At the r2SCAN+SOC level, W substituting for Sc in ScZn2 (P-62m) (1 in 9) shows a substitution energy of 2.65 eV.

At the HSE06+D3(BJ) level, a sheet of Mo2S2SeTe (Pm) (3 layers) (remark: doubtful) shows an ionization energy of 4.19 eV.

According to BEEF-vdW, Ag$_{5}$Cu$_{3}$ (R$\bar{3}$m) has a formation energy of 0.10 eV per atom.

According to r²SCAN, Sr2NF (Fd-3m) has a formation energy of -2.07 eV per atom.

At the LDA level, a neutral Cu vacancy in AuAgCu2 (Pmmm) (32-atom cell, from the pure elements) (remark: doubtful: it includes the strain energy of another functional's geometry) shows a formation energy of 0.98 eV.

At the r2SCAN+D3(BJ)-ATM level, Ca$_{4}$N$_{2}$Pd (Cmcm) shows a formation energy of -0.86 eV per atom.

According to optPBE-vdW, the neutral tungsten vacancy (V$_{W}$) (site 3 of 3) in C$_{4}$Hf$_{3}$Ti$_{2}$W$_{3}$ (P3m1) (supercell of 48 atoms) has a density of states within about 0.4 eV of the Fermi level of 0.744 states/eV per atom.

At the MEAM (force field) level, a (100) slab of D022 Pt$_{3}$V (5.8 Å thick film) shows a surface energy of 2.59 J/m².

According to PBEsol, a (11$\bar{2}$0) slab of CsNiBr$_{3}$ (cesium nickel tribromide) (P6$_{3}$/mmc) (7.4 Å thick film) has a calculated band gap of 0.78 eV.

At the PBEsol level, a neutral C vacancy (next to 6 Hf) in Hf4MoC3N2 (R-3m) (30-atom cell, from the pure elements) shows a formation energy of 2.15 eV.

At the HSE06 level, ordered Sn$_{0.8}$Ge$_{0.2}$Se (I4) (remark: doubtful: it includes the strain energy of another functional's geometry) shows a formation energy of -0.34 eV per atom.

In experiments on Ga (Cmcm), the volume is 18.68 Å³/atom (257 K, diffraction). According to PET-OMat-S (machine-learned potential), gallium-III (I4/mmm) (remark: doubtful: it relaxed to a cell whose proportions differ from the given one's by over 8%) has a volume of 19.1 Å³ per atom.

At the EAM (force field) level, Al$_{3}$Co$_{2}$Ni$_{3}$ (Amm2) (remark: doubtful: it relaxed to a cell whose proportions differ from the given one's by over 8%) shows a transverse speed of sound in a polycrystal of 3.342 km/s and an elastic Debye temperature of 492.0 K.

At the PBEsol level, N substituting for P in chalcopyrite ZnSnP2 (I-42d) (1 in 16) shows a substitution energy of 1.07 eV.

According to PBEsol, ordered K$_{2.5}$Li$_{0.5}$Sb (R$\bar{3}$m) (remark: without LO-TO splitting) has a highest zone-center phonon of 457 cm⁻¹.

According to r2SCAN+rVV10, Ge substituting for Sn in Cu2CoSnSe4 (I-42m) (1 in 4) has a net spin moment of the cell of 0.000 μB and a largest spin moment on one atom of 2.296 μB.

According to r²SCAN, Mg$_{3}$Ni$_{4}$Ti (P4/mmm) has a density of states within about 0.4 eV of the Fermi level of 0.582 states/eV per atom.

According to r2SCAN-L, a (101) slab of Au$_{4}$CaPd$_{2}$ (I4/mmm) (12.7 Å thick film) (remark: doubtful) has a density of states within about 0.2 eV of the Fermi level of 0.307 states/eV per atom.

At the r2SCAN+SOC level, a neutral Sb vacancy (4-fold site) in La2Pd4AgSb3 (P-4m2) (30-atom cell, from the pure elements) (remark: doubtful: it includes the strain energy of another functional's geometry) shows a formation energy of 2.91 eV.

At the r2SCAN+D3(BJ) level, NbSeTe (R3m) shows a volume of 24.4 Å³ per atom.

According to r²SCAN, RhPt (R-3m) has a formation energy of -0.01 eV per atom.

According to r²SCAN, Pt substituting for Cu in Nb4Cu3 (Cmmm) (1 in 12) has a density of states within about 0.4 eV of the Fermi level of 0.850 states/eV per atom.

According to r²SCAN, AlHf$_{2}$Ru$_{4}$Ti (Pmmm) has a transverse speed of sound in a polycrystal of 3.106 km/s and an elastic Debye temperature of 414.4 K.

At the mBEEF level, a (110) slab of CuGaY$_{2}$ (P4/mmm) (12.1 Å thick film) shows a work function of 3.54 eV.

At the HSE06 level, a (100) slab of InN$_{6}$Sc$_{2}$Y$_{3}$ (C2/m) (15.0 Å thick film) shows an ionization energy of 3.53 eV.

At the HSE06 level, a (110) surface slab of Cu$_{4}$PdZn$_{5}$ (approximately 8 Å thick) shows a calculated band gap of 0.00 eV.

At the LDA level, neutral interstitial rubidium (Rb$_{i}$) in β-rubidium silanide (30-atom host supercell, chemical potentials taken from the elemental phases) (remark: doubtful: it includes the strain energy of another functional's geometry) shows a formation energy of 1.12 eV.

In experiments on NOTa (P21/c), the volume is 10.66 Å³/atom (diffraction). At the OFR2 level, delta-NOTa shows a volume of 13.1 Å³ per atom.

According to HISS, Ag$_{2}$GaY$_{3}$ (C2/m) has a volume of 23.9 Å³ per atom.

According to LDA, a neutral Ni vacancy in Ni2Si3 (P63/mmc) (40-atom cell, Si-rich) (remark: doubtful: it includes the strain energy of another functional's geometry) has a formation energy of 1.20 eV.

According to PET-OMAD-S (machine-learned potential), a barium dopant on a scandium site (Ba$_{Sc}$) in AlB2-type scandium diboride (P6/mmm) (1/8 substitution) has a substitution energy of 6.93 eV.

According to r2SCAN+rVV10, an oxygen dopant on a nitrogen site (O$_{N}$) (site 1 of 5) in Al$_{3}$Ga$_{3}$N$_{5}$Sb (P3m1) (5% O-doped) has a lattice constant a of 3.126 Å, a lattice constant c of 19.02 Å, a mean distance from the doped site to its 4 nearest neighbours of 2.014 Å and a change in volume per atom of -0.240 %.